Calculated properties

PBEsol predicts that Zr₆As₂O [C2/m, no. 12] has a density of 7.32 g/cm³, an energy above competing phases of 26 meV/atom and a states at Fermi level of 0.59 per eV per atom.
r2SCAN gives the (110) surface of CaFe₃O₅ (calcium iron oxide) [Cmcm, no. 63] a surface energy of 1.03 J/m2.
r2SCAN predicts that AlSiCN [Pmn21] has a volume of 10.4 Å³/atom.
r2SCAN predicts that La₃BiO₆ (lanthanum bismuth oxide) [Ibca, no. 73] has a mean surface energy of the equilibrium shape of 0.64 J/m², a share of the equilibrium shape on its main form of face of 84 %, a flatness of the equilibrium shape of 1.02, an elongation of the equilibrium shape of 1.01, a sphericity of the equilibrium shape of 0.88 and a formation energy of a 5 nm particle of -2.955 eV per atom.
r2SCAN+rVV10 predicts that the A15 Nb₃Rh (211) surface has a surface energy of 2.94 J/m2.
r2SCAN gives the (110) surface of V-W-Re compound V₂WRe [Fm3̄m, no. 225] a surface energy of 3.42 J/m2.
r2SCAN gives Ag8InAl7S16 [I-4] a volume of 21.6 Å³/atom.
r2SCAN gives Sr5Ga6O14 [Cmc21] a bulk modulus of 89 GPa.
r2SCAN predicts that Cd4Se3S [Pmn21] has a bulk modulus of 53 GPa.
HSE06 gives SrEr₂Se₄ (strontium erbium selenide) [P2/m, no. 10] (remark: 4f levels left out) a calculated band gap of 1.99 eV.
HSE06 predicts that Mg4ZnO5 [R-3m] has a net moment of 0.00 μB/atom.
r2SCAN+rVV10 predicts that KSmP2S6 [P21] has a density of 3.13 g/cm³ and an energy above competing phases of -29 meV/atom.
r2SCAN gives Sc₃₂CSe₈S₂₄ [Fmm2, no. 42] (no spin) a volume of 18.4 Å³/atom.
r2SCAN gives ZrSbSe [Immm, no. 71] a volume of 23.6 Å³/atom.
r2SCAN+rVV10 gives FeNb₄Se₈ (iron niobium selenide) [P6₃/mmc, no. 194] (remark: the magnetic order is undecided) a net moment of 0.00 μB/atom.
r2SCAN gives C₂N₂ [Pbca, no. 61] a density of 1.23 g/cm³, an energy above competing phases of 736 meV/atom and a cohesive energy of 5.47 eV/atom.
HSE06 gives alpha-GeTe [R3m, no. 160] a calculated least direct gap of 0.96 eV and a calculated band gap with spin-orbit coupling of 0.63 eV. In experiments on it, the band gap is 0.6 eV (distorted rock salt).
HSE06+D3 predicts that BiGa₃(NO₂)₄(NO₃)₁₆ [I4̄, no. 82] has a net moment of 0.00 μB/atom.
r2SCAN gives the Fe-Co-Ga compound FeCo₄Ga [P3m1, no. 156] (remark: 70% if the elements aren't told apart) a share of the equilibrium shape on its main form of face of 38 %.
r2SCAN+rVV10 predicts that TlInTe (thallium indium telluride) [P3m1, no. 156] has a net moment of 0.00 μB/atom.
r2SCAN+rVV10 gives the Sr-In compound SrIn [Fdd2, no. 43] an energy of formation of -0.56 eV/atom.
PBEsol predicts that the Sc-Os-Rh compound Sc₂OsRh [Fm3̄m, no. 225] has a shear modulus of 76 GPa and a Young's modulus of 198 GPa.
r2SCAN predicts that RbGdO₂ (rubidium gadolinium oxide) [R3̄m, no. 166] has a bulk modulus of 83 GPa.
r2SCAN predicts that NaInGe2O6 [C2/c] has a shear modulus of 43 GPa and a Young's modulus of 110 GPa.